First-principles data

Formula & Space group & System & Theory & Remark & Result & experimental value \\
\hline
NiV2 & Fm-3m & - & RPBE & - & N(E) within ~0.2 eV of E$_F$ 1.979 states/eV per atom; mean Fermi velocity ⟨v$_F$⟩ 2.229 10⁵ m/s; C$_{11}$ 159.4 GPa; C$_{12}$ 122.3 GPa; C$_{44}$ -20.03 GPa & - \\
LiCuSi & P$\bar{6}$2m & - & WC & - & N(E) within ~0.2 eV of E$_F$ 0.328 states/eV per atom & - \\
RuIr3O8 & R-3 & - & PW91 & doubtful & N(E) within ~0.4 eV of E$_F$ 0.607 states/eV per atom & - \\
Ge$_2$BiSbTe$_5$ & Cm & biaxial ε$_∥$ = -1.5%, (001) plane & r²SCAN & - & total energy per atom referenced to zero strain 4.253 meV per atom; avg. in-plane stress (+ = tension) -1.381 GPa & - \\
SrPbY$_4$O$_8$ & Amm2 & - & MACE-MPA-0 (machine-learned potential) & - & G$_{Hill}$ 36.84 GPa; VRH-averaged elastic modulus E 98.74 GPa; ν (Hill average) 0.340; polycrystalline longitudinal elastic wave velocity v$_l$ 5.064 km/s; polycrystalline transverse sound velocity 2.492 km/s; Θ$_D$ (elastic) 333.6 K & - \\
alpha-Si$_3$N$_4$ & - & biaxial ε$_∥$ = +1%, (0001) plane & PBE & - & lattice parameter along the a axis 7.887 Å; c 5.630 Å; calculated density 3.072 g cm⁻³; mean nearest-neighbour (NN) spacing 1.746 Å; d$_{min}$(N–first shell) 1.738 Å; maximum first-shell N–neighbour separation r$_{max}$ 1.766 Å & unstrained Si3N4 (α, P31c): a = 7.818, c = 5.591 Å (single crystal, X-ray diffraction), density = 3.2 g/cm³ (300 K) \\
IrNi$_3$ & R$\bar{3}$m & - & SevenNet-0 (machine-learned potential) & - & V/N 12.1 Å^3/atom & - \\
Rh$_2$Bi & Fm$\bar{3}$m & - & r²SCAN & - & C$_{44}$ 37.61 GPa; ν (Hill average) 0.384; polycrystalline longitudinal elastic wave velocity v$_l$ 4.100 km/s; polycrystalline transverse sound velocity 1.778 km/s; Θ$_D$ (elastic) 222.0 K & - \\
10H-SiC & P3m1 & [0001] axis strained uniaxially by -2% & Vashishta (force field) & - & total energy per atom referenced to zero strain 4.060 meV per atom; uniaxial stress (tension positive) -6.152 GPa & - \\
ordered Ba0.5Sr0.5HfO3 & Cmmm & - & MACE-MPA-0 (machine-learned potential) & - & incompressibility 154 GPa & - \\
MgSn$_3$O$_4$ & Cm & - & r²SCAN+rVV10 & - & direction-averaged hole mass m$_h$ (harmonic mean) 1.686 m_0; G$_{Hill}$ 21.18 GPa; VRH-averaged elastic modulus E 54.44 GPa; ν (Hill average) 0.285 & - \\
α-WSnO$_4$ & - & - & PET-OMAD-S (machine-learned potential) & - & V/N 13.6 Å^3/atom & volume = 13.65 Å³/atom (diffraction) \\